| Crystal | Symmetry | Case | Theory | Remark | Computed smallest direct gap [eV] | measured |
|---|---|---|---|---|---|---|
| Y2InGa3N6 | P31m | -2% biaxial strain in the (0001) plane | GGA-PBEsol | - | 1.463 | - |
| HfSSe | No. 10 | -0.5% uniaxial strain along [001] | rev-vdW-DF2 | - | 0.741 | - |
| lithium scandium sulfide LiScS2 | No. 187 | - | GGA-PBEsol | doubtful | 0.981 | - |
| ZnGeI4 | - | sheet | WC | - | 1.995 | - |
| rocksalt silver chloride | No. 225 | -1% biaxial strain in the (111) plane | GGA-PBE | - | 2.895 | unstrained AgCl (Fm-3m): smallest direct gap = 5.15 eV (single crystal, direct transition at zone centre) |
| PbBr2 (lead(II) bromide) | No. 136 | -1% biaxial strain in the (001) plane | HSE06@PBE | - | 3.343 | unstrained PbBr2 (Pnma): band gap = 4.23 eV (from exciton spectrum) |
| spinel tin nitride | No. 227 | - | GGA-PBE | - | 0.532 | band gap = 1.6 eV (powder, soft X-ray absorption and emission spectroscopy) |
| ordered WSe1.5Te0.5 | No. 31 | - | HSE | - | 1.297 | - |
| InAlSb2 | P3m1 | +1.8% shear strain between [11-20] and [0001] | HSE06@PBE | - | 1.074 | - |
| GaAlO3 | Cm | -4.5% biaxial strain in the (001) plane | HSE06@PBE | - | 5.511 | GaAlO3 (alloy, R-3c): band gap = 6.45 eV (film, XPS energy-loss onset) |
| Ba2SnTiO6 | Pmm2 | - | HSE | - | 3.781 | - |
| gallium aluminum arsenide GaAl2As3 | No. 119 | - | PBE+D3(BJ) | - | 1.285 | - |
| Sb3InSe2Te4 | - | sheet, +1.5% uniaxial strain in its plane, at right angles to a shortest lattice vector | HSE06@PBE | - | 1.366 | - |
| GaAlSb2 | P3m1 | - | DFT-LDA | - | 0.240 | - |
| Sn3SSe5 | No. 156 | - | GGA-PBEsol | - | 0.742 | Sn3SSe5 (alloy, P-3m1): optical gap = 1.41 eV (300 K, piezoreflectance) |
| strontium titanium tin oxide Sr2TiSnO6 | No. 225 | - | PBE0 | - | 5.458 | - |
| ZnBe5Hg3Cd3S12 | No. 157 | -4.5% biaxial strain in the (0001) plane | HSE06@PBE | - | 1.317 | - |
| wurtzite gallium arsenide | No. 186 | - | HSE | - | 1.379 | GaAs (F-43m): band gap = 1.4 eV (300 K) |
| ZnTe (zinc telluride) | - | +2% biaxial strain in the (111) plane, other dimensions held | GW (G₀W₀@PBE) | - | 1.653 | unstrained ZnTe (F-43m): band gap = 2.39 eV (2 K) |
| ordered Ga0.25Al0.75N | No. 156 | - | DFT-LDA | - | 3.353 | Ga0.25Al0.75N (alloy, wurtzite, P63mc): band gap = 5.25 eV (film, 300 K, deep-UV photoluminescence) |
| TiPt2S2Se4 | - | sheet, +2% uniaxial strain along a shortest lattice vector | r²SCAN | - | 1.073 | - |
| ilmenite-type magnesium metastannate | No. 148 | - | GGA-PBE | - | 3.026 | - |
| SnO (tin monoxide) | - | sheet | HSE | - | 3.604 | - |
| O1-nickel dioxide | - | +1.5% biaxial strain in the (0001) plane | GW (G₀W₀@PBE) | - | 1.667 | - |